Computed values

monoclinic ordered VTa₀.₅Nb₀.₅O₄ (space group #12), +3% uniaxial strain along [100] by PBE => mean atomic volume 11.3 Å^3/atom
rhombohedral ordered MgSn₀.₅Si₀.₅O₃ (space group #146), +1.5% uniaxial strain along [0001] by MACE-MPA-0 (machine-learned potential) => mean atomic volume 10.5 Å^3/atom
monoclinic Pt₃NiGeSi₃ (space group #6) by PBEsol => mean atomic volume 14.5 Å^3/atom
anti-NiAs-type NbN, -2% biaxial strain in the (11-20) plane by PBE => mean atomic volume 10.4 Å^3/atom [measured: unstrained NbN (P63/mmc): volume 10.55 Å³/atom (diffraction)]
ZnHgS2 (space group P-4m2) by r2SCAN+D4 => mean atomic volume 22.3 Å^3/atom
orthorhombic ordered PbS₀.₅Se₀.₅ (space group #38) by LDA => mean atomic volume 25.4 Å^3/atom
HfSSe (space group P3m1) by PBE+D3(BJ) (remark: doubtful) => mean atomic volume 22.9 Å^3/atom
CoNiSi4 (space group R-3m), +1% biaxial strain in the (10-10) plane by SevenNet-l3i5 (machine-learned potential) => mean atomic volume 13.1 Å^3/atom
tetragonal ordered Cd₀.₅Hg₀.₅Se₀.₅Te₀.₅ (space group #119) by PBE => mean atomic volume 33.4 Å^3/atom
trigonal ScB₂As₃ (space group #164) by PBE+D3(BJ) => mean atomic volume 15.7 Å^3/atom
hexagonal W₂Mo₅N₇ (space group #187), +2% biaxial strain in the (0001) plane by PET-MAD-S 1.6 (machine-learned potential) => mean atomic volume 10.4 Å^3/atom
tetragonal CdFeO₂ (space group #123) by rev-vdW-DF2 => mean atomic volume 11.7 Å^3/atom